Computed values

formula; symmetry; system; observed; functional; remark; result
BaRhAsO6; P312; -; -; optPBE-vdW; -; lowest optical phonon at the zone centre (negative if imaginary) 90.67 cm⁻¹
Cu2InGaSe4 (copper indium gallium selenide); I-4; -; -; HISS; -; theoretical band gap 1.52 eV
TiTaWRu3; P3m1; -; -; SOGGA; -; volume 14.7 Å³/atom
alpha-platinic oxide; P63mc; biaxially strained by +2% in the (0001) plane, cell otherwise fixed; PtO2 (P-3m1): band gap = 1.3 eV (film, optical); HSE06+D3(BJ); -; theoretical band gap 2.76 eV
Au2Cu2Sn; I4mm; -; -; vdW-DF-cx; doubtful: it relaxed to a cell whose proportions differ from the given one's by over 8%; volume 16.5 Å³/atom
intermetallic BaIrNiAu; R3m; -; -; rMS-RPBEl; -; volume 23.2 Å³/atom
Sr2TeI2; P-3m1; -; -; vdW-DF-cx; -; "hole mass (harmonic mean over directions) 0.595 m_e; shear modulus (Hill average) 9.37 GPa; Young's modulus (Hill average) 23.80 GPa; elastic constant C11 35.07 GPa; elastic constant C12 11.91 GPa"
AgAuBr2Cl2; P-1; -4.5% biaxial strain in the (001) plane; -; r2SCAN+D3(BJ); without LO-TO splitting; highest zone-center phonon 343 cm-1
HfTaCSb; P63mc; lattice fixed to that of HfZrCSb; -; r2SCAN; -; "resistivity from phonons at 300 K (in the basal plane) 30.95 μΩ cm; resistivity from phonons at 300 K (along c) 37.83 μΩ cm; electron-phonon coupling constant λ 0.486; electrons' mean free path at 300 K 6.157 nm"
8H-SiC; P63mc; -3% uniaxial strain along [1-100]; unstrained SiC (8H, P63mc): band gap = 2.86 eV (indirect, exciton gap); r2SCAN0; -; theoretical band gap 3.19 eV
MgLu2TiO6 (magnesium lutetium titanium oxide); R-3; -; -; r2SCAN; doubtful: two programs disagree under PBEsol; "mean lattice thermal conductivity at 300 K 2.804 W/(m K); lattice thermal conductivity across the c axis at 300 K 2.966 W/(m K); lattice thermal conductivity along the c axis at 300 K 2.482 W/(m K); mean lattice thermal conductivity at 300 K with a single isotope of each element 2.816 W/(m K)"
intermetallic HfPtAu2; P4/mmm; -; -; BEEF-vdW; -; "density of states within about 0.2 eV of the Fermi level 1.017 states/eV per atom; mean Fermi velocity 3.125 10⁵ m/s"